Computed values

We ran PBE on rock-salt LaN and found that its volume is 18.7 Å³ per atom. Experiment gives LaN (Fm-3m) a volume of 18.30 Å³/atom (diffraction).